Calculated properties

monoclinic Al2Ba2Se5 [P21/c] by r²SCAN → formation energy per atom -1.7 eV/atom
monoclinic Fe3O2F5 [P21/c] by r²SCAN+U → formation energy per atom -2.3 eV/atom
rhombohedral Be21Fe4B3 [R-3m] by r²SCAN → incompressibility 160 GPa
MnAlSi [P4/nmm], no spin by r²SCAN → formation energy per atom -0.3 eV/atom
LiMgSc5V2N8 [P31m], no spin by r²SCAN → ρ_calc 4.41 g/cm3, crystal binding energy relative to isolated atoms 5.82 eV/atom
trigonal NiZnSb2S5 [P3m1] by r²SCAN+rVV10 → ρ_calc 4.56 g/cm3, signed distance to the hull of all other phases (positive above) 99 meV per atom, crystal binding energy relative to isolated atoms 3.47 eV/atom, Fermi-level density of states 0.19 per eV per atom
rhombohedral Ir5Ni5Ba6Rb4O30 [R-3m] by r²SCAN → formation energy per atom -1.6 eV/atom
hexagonal CuTe (copper(II) telluride) [P63/mmc], no spin by r²SCAN+rVV10 → formation energy per atom 0.0 eV/atom [expt.: CuTe (Pmmn): formation enthalpy = -23.19 kJ/mol (powder, 298 K, high-speed emf)]
LiTa27O27 [P4/mmm] by r²SCAN → volume 12 Å^3/atom
TaMnFe3Ge [P63mc] by r²SCAN+rVV10 → net spin moment 1.5 μB per atom
monoclinic NbZrO4 [C2/c] by r²SCAN → maximum on-site magnetic moment 0.43 μB, saturation magnetization 0.00 T, energy advantage of parallel spin alignment over the best alternative arrangement -8 meV per magnetic atom
cubic BZO by AFQMC on cohesion (against r²SCAN) → AFQMC correction to E_coh 0.04 eV/atom
cubic W2Th2O7 [Fd-3m] by r²SCAN+U → formation energy per atom -3.0 eV/atom
tetragonal InMn3Cs3AsF9 [I-42m] by r²SCAN → net spin moment 0.0 μB per atom
monoclinic V2ScO6 [Cm], start: r²SCAN+U by spin-polarised G0W0 from r²SCAN+U (with r²SCAN+U's spin-orbit coupling added) → separation between the conduction band edge and the lowest unoccupied d state (G0W0+SOC, r2SCAN+U starting point) 0.00 eV
trigonal AlTiSi2C3N(11-20) surface [P3m1] by r²SCAN → VBM depth below vacuum 5.0 eV
trigonal AlCu3P2 [P3m1], no spin by r²SCAN+rVV10 → ρ_calc 5.02 g/cm3, crystal binding energy relative to isolated atoms 4.15 eV/atom, Fermi-level density of states 0.242 per eV per atom
monoclinic VMn2Te5 [C2/c] by r²SCAN+rVV10 → maximum on-site magnetic moment 4.12 μB, saturation magnetization 0.62 T, spin polarization ratio at the Fermi energy (absolute value) 100 %, energy advantage of parallel spin alignment over the best alternative arrangement 42 meV per magnetic atom
CuAl2PN4 [Pnma], (011) surface by r²SCAN → specific surface energy 1.9 J m-2
monoclinic NbZrSi2 [P21/c], no spin by r²SCAN → formation energy per atom -0.6 eV/atom
tetragonal Ga4CuCo2 [P4/mmm] by r²SCAN → theoretical bandgap 0.0 eV
elpasolite EuKCs2F6(1 0 0) surface by r²SCAN+rVV10 → specific surface energy 0.4 J m-2
MgHfZn2 [Cmcm] by r²SCAN → ρ_calc 7.76 g/cm3, signed distance to the hull of all other phases (positive above) 61 meV per atom, crystal binding energy relative to isolated atoms 2.91 eV/atom, Fermi-level density of states 0.52 per eV per atom
triclinic CaSiAs2S6 [P-1], no spin by r²SCAN → formation energy per atom -0.7 eV/atom
hexagonal RhYSb [P-62m] by r²SCAN → ρ_calc 8.26 g/cm3, signed distance to the hull of all other phases (positive above) 50 meV per atom, crystal binding energy relative to isolated atoms 5.10 eV/atom, Fermi-level density of states 0.54 per eV per atom
tetragonal AlFe4Nb2Ti [P4/mmm], double counting: fixed, bands: pbesol, kelvin: 600 by PBEsol+DMFT at 600 K with a fixed double counting, paramagnetic → band gap of the paramagnetic state from DMFT 0.0 eV, DMFT mass enhancement 1.55, DMFT Sommerfeld coefficient per mole of formula units 23.4 mJ/(mol K²), maximum persistent local magnetic moment along one axis in the paramagnetic state (DMFT) 0.35 μB, largest equal-time local moment ⟨m_z²⟩^(1/2) from dynamical mean-field theory (DMFT) 1.71 μB
monoclinic IrLa2CaO6 [P21/c] by r²SCAN → ρ_calc 7.32 g/cm3, signed distance to the hull of all other phases (positive above) 15 meV per atom, crystal binding energy relative to isolated atoms 6.21 eV/atom
Ag2HfIrO5 [P1] by r²SCAN → theoretical bandgap 0.0 eV
tetragonal CaLi4SeI4 [I4/mmm] by HSE06 → theoretical lowest direct bandgap 3.94 eV, theoretical SOC-corrected band gap 3.73 eV
triclinic HgCuF7 [P-1] by r²SCAN → shear modulus G 11 GPa, Young's modulus (Y) 28 GPa
orthorhombic RuZrP2 [Pnma] by r²SCAN+rVV10 → theoretical bandgap 0.0 eV
WC-type molybdenum phosphide by r²SCAN → net spin moment 0.0 μB per atom